| Crystal | Symmetry | Case | Functional | Remark | Result | measured |
|---|---|---|---|---|---|---|
| PtNi2 | P-3m1 | - | PBE | - | mean density of states in a window of roughly ±0.2 eV centred on EF 1.593 states/eV per atom; ⟨vF⟩ 2.809 10⁵ m/s; DOS spin polarization near EF -75.59 %; max. atomic spin moment ms 0.737 μB | - |
| tetragonal MgZr11Si8 | P4/m | - | PBE | - | density 5.584 g/cm^3; average nearest-neighbor distance 2.639 angstrom; lattice constant a 7.071 angstrom; c-axis length 7.449 angstrom; mean first-shell distance at the Zr site 2.850 angstrom | - |
| GeSi7 | P-43m | - | Tersoff (force field) | - | lowest zone-centre optic mode frequency (negative when imaginary) 203.1 cm⁻¹ | - |
| InAl2N2As | I-4m2 | - | LDA | - | density 4.943 g/cm^3; average nearest-neighbor distance 2.059 angstrom; lattice constant a 3.464 angstrom; c-axis length 15.21 angstrom; average In-site bond length (4 nearest neighbors) 2.155 angstrom | - |
| tetragonal Si5C4Ge | I-4m2 | uniaxial strain ε = +1.5% along [001] | r2SCAN | - | average Poisson strain -0.384 % | - |
| hexagonal WSbBr | P-6m2 | - | rev-vdW-DF2 | - | mean density of states in a window of roughly ±0.2 eV centred on EF 0.782 states/eV per atom | - |
| orthorhombic Ga3AlAs4 | Pmm2 | - | LDA | - | formation enthalpy -0.37 eV atom⁻¹ | - |
| PdNi7Ge4Si4 | Pm | +0.8% uniaxial strain along [001] | r2SCAN | - | lattice constant a 5.313 angstrom; cell length b 6.737 angstrom; c-axis length 5.818 angstrom; density 7.337 g/cm^3; average nearest-neighbor distance 2.306 angstrom; distance from silicon to the closest atom in its first coordination shell 2.247 angstrom | - |
| Ag4AsF | R-3m | at 5 GPa | r2SCAN | - | mean density of states in a window of roughly ±0.2 eV centred on EF 0.150 states/eV per atom | - |
| hexagonal WCu5 | P6_322 | - | r2SCAN | - | formation enthalpy 0.37 eV atom⁻¹ | - |
| NbNi9Zn2 | P4/mmm | - | PBE | doubtful: it includes the strain energy of another functional's geometry | formation enthalpy -0.19 eV atom⁻¹ | - |
| cubic AlB3P4 | P-43m | uniaxial strain ε = +0.5% along [111] | PBEsol | without LO-TO splitting | highest optical phonon frequency at Γ 697 cm⁻¹ | - |
| VSe2 | P-3m1 | - | LDA | doubtful: it includes the strain energy of another functional's geometry | formation enthalpy -0.73 eV atom⁻¹ | - |
| PbTe | P63/mmc | -1.5% biaxial strain in the (0001) plane | PBE | without LO-TO splitting | highest optical phonon frequency at Γ 105 cm⁻¹ | unstrained PbTe (rock salt, Fm-3m): highest zone-centre phonon 18 cm⁻¹ (5 K, optical spectroscopy) |
| trigonal InAl2P3 | P3m1 | - | PBE | - | modulus of rigidity (Hill average) 40.69 GPa; VRH-averaged elastic modulus E 103.2 GPa; C11 135.5 GPa; C12 47.10 GPa; C13 39.07 GPa | - |
| fluorite-type silica | Fm-3m | - | GW (G0W0 from PBE) | - | calculated min. direct gap 3.519 eV | SiO2 (P42/mnm): optical gap 8.75 eV (single crystal, 290 K, optical absorption threshold) |
| tetragonal Al2Co | I4/mmm | - | r2SCAN | - | mean density of states in a window of roughly ±0.2 eV centred on EF 0.493 states/eV per atom; ⟨vF⟩ 3.156 10⁵ m/s | - |
| monoclinic Cu2PdSn | P2_1/m | biaxial ε∥ = -0.5%, (001) plane | r2SCAN | - | lattice constant a 4.775 angstrom; cell length b 4.428 angstrom; c-axis length 5.569 angstrom; density 9.936 g/cm^3; average nearest-neighbor distance 2.620 angstrom; distance from palladium to the closest atom in its first coordination shell 2.704 angstrom | - |
| hexagonal tin dioxide | P6_3mc | biaxial ε∥ = +1.5%, (0001) plane | PBE+D3 | - | calculated min. direct gap 0.710 eV | unstrained SnO2 (rutile, P42/mnm): band gap 3.5 eV |
| Ag3Bi | Pm-3m | - | PBE | - | formation enthalpy 0.06 eV atom⁻¹ | - |
| cubic VGa3 | Pm-3n | under an applied pressure of 10 GPa | WC | not the ground state | calculated band gap 0.00 eV | - |
| monoclinic Ti2ZrMoC4 | C2/m | (001) biaxial strain, ε∥ = -1.5%, ε⊥ = 0 | r2SCAN | - | average nearest-neighbor distance 2.161 angstrom; distance from titanium to the closest atom in its first coordination shell 2.140 angstrom; longest Ti–X distance (X = first-shell neighbor) 2.235 angstrom | - |
| rhombohedral SnMoS2Se2 | R3m | - | r2SCAN+rVV10 | - | mean density of states in a window of roughly ±0.2 eV centred on EF 0.216 states/eV per atom | - |
| orthorhombic iodine | Fmmm | under an applied pressure of 2 GPa | PBE+D3(BJ) | - | volume 36.6 Å³ per atom | I (Cmce) at ambient pressure: volume 42.63 Å³/atom (diffraction) |